ordered Ba₀.₅Sr₀.₅PtC₃ (space group P6mm) | r2SCAN meta-GGA | phonon-limited resistivity at 300 K 6.7 μΩ cm
ordered Ga₀.₅Al₀.₅N (space group Pna2₁) | HSE06 hybrid DFT | calculated band gap 4.40 eV
magnesium copper arsenide (MgCuAs) (space group P6₃mc) | r2SCAN meta-GGA | formation energy -0.40 eV/atom
ScTeCl (space group Pmmn) | r2SCANh | formation energy -1.90 eV/atom
Pd₃P₂S₈ (space group P3̄m1) | HSE06 hybrid DFT | calculated band gap 2.60 eV; vs expt.: band gap 2.12 eV
Hf₄CN₃ (space group Cmmm) | r2SCAN, from the optical spectrum | plasma energy of the free electrons 7.12 eV
lithium selenide (Li₂Se) (space group Pnma) | r2SCAN meta-GGA | density 3.07 g/cm³ | energy above competing phases 55 meV/atom | cohesive energy 3.27 eV/atom; vs expt.: Li2Se (Fm-3m): cohesive energy 224 kcal/mol, or 3.24 eV per atom (298 K); Li2Se (fluorite, Fm-3m): density 2.83 g/cm³ (X-ray)
SrPb(TeO₃)₂ (space group P1) | r2SCAN meta-GGA | formation energy -1.63 eV/atom